| compound | space group | case | measured | functional | result |
|---|---|---|---|---|---|
| TiCo2Si | Fm-3m | - | - | AM05 | density of states within about 0.2 eV of the Fermi energy 0.652 states/eV per atom; ⟨vF⟩ 2.124 10⁵ m/s; spin polarization near EF -1.32 %; largest on-site spin moment 0.891 Bohr magnetons |
| trigonal copper gallium selenide (CuGaSe₂) | P3m1, no. 156 | - | CuGaSe2 (I-42d): volume 21.76 Å³/atom (293 K, diffraction) | MS-PBEl | V/N 22 A^3/atom |
| orthorhombic TaIrRhNi | Pmmm, no. 47 | with the lattice vectors of HfIrRhNi | - | PBEsol+SOC | magnetic moment per atom 0.0 μB/atom |
| BaSr3S4 | P4/mmm | - | - | LDA | elastic stiffness c13 18.68 GPa; elastic stiffness c33 131.1 GPa; elastic stiffness c44 23.69 GPa; Poisson's ratio νH in the Hill approximation 0.250; longitudinal acoustic velocity (polycrystalline average) 5.007 km s⁻¹; vt (polycrystal) 2.891 km s⁻¹ |